{"formula": "VPb2Br6", "sg": "C2/m, #12", "xc": "LDA+U", "magnetic moment [μB per atom]": 0.3}
{"formula": "Cu3Au-type MnPt3", "case": "under biaxial strain of +1% in the (111) plane", "xc": "DFT (r2SCAN)", "magnetic moment [μB per atom]": 1.2, "experimental value": "unstrained MnPt3 (Pm-3m): saturation moment per atom 1.01 μB"}
{"formula": "PbRuTeO6", "sg": "P312", "case": "at 2.5 GPa", "xc": "DFT (LDA)", "magnetic moment [μB per atom]": 0.2}
{"formula": "Sr3NiO4", "sg": "R-3c, #167", "xc": "r2SCAN+rVV10", "magnetic moment [μB per atom]": 0.2}
{"formula": "TiCo2Ge", "sg": "Fm-3m, #225", "case": "lattice parameters set to TiCo2Si values", "xc": "MS1", "magnetic moment [μB per atom]": 0.5, "experimental value": "unstrained TiCo2Ge (L2_1, Fm-3m): saturation moment per atom 0.485 μB"}
{"formula": "Hf2ZrTa3Fe6", "sg": "Cmmm", "xc": "r2SCAN+rVV10", "magnetic moment [μB per atom]": 0.3}
{"formula": "Cs2LiMoF6", "sg": "Fm-3m, #225", "xc": "hybrid DFT (HSE06)", "magnetic moment [μB per atom]": 0.3}
{"formula": "Zr3FeO", "sg": "Pm-3m, #221", "case": "lattice parameters set to Zr3TiO values", "xc": "DFT (r2SCAN)", "magnetic moment [μB per atom]": 0.5}
{"formula": "Li3RhO4", "sg": "Cmmm, #65", "xc": "AM05+SOC", "remark": "not the ground state", "magnetic moment [μB per atom]": 0.2}
{"formula": "paramontroseite VO2", "sg": "Pnma", "case": "-2.4% biaxial strain in the (010) plane", "xc": "hybrid DFT (HSE06)", "magnetic moment [μB per atom]": 0.3}
{"formula": "trichromium silicide (Cr3Si)", "sg": "Fm-3m, #225", "case": "uniaxial strain ∥ [001]: +1.6%", "xc": "DFT (LDA)", "magnetic moment [μB per atom]": 0.0}
{"formula": "Ruddlesden-Popper Sr3Fe2O6", "case": "sheared by +4.5% between the [001] and [110] axes", "xc": "DFT (r2SCAN)", "remark": "not the ground state", "magnetic moment [μB per atom]": 0.9}
{"formula": "manganese(II) niobate (MnNb2O6)", "sg": "C2/m, #12", "xc": "TASK", "magnetic moment [μB per atom]": 0.6}
{"formula": "ErSeF", "sg": "P4/nmm, #129", "case": "lattice parameters set to ErSF values", "xc": "DFT (r2SCAN)", "magnetic moment [μB per atom]": 1.0}
{"formula": "Pd2Ni", "sg": "I4/mmm, #139", "case": "uniaxial strain ∥ [001]: +3%", "xc": "hybrid DFT (HSE06)", "magnetic moment [μB per atom]": 0.6}
{"formula": "Mn6SSe2Te3", "sg": "Pm", "xc": "BEEF-vdW", "remark": "not the ground state", "magnetic moment [μB per atom]": 2.5}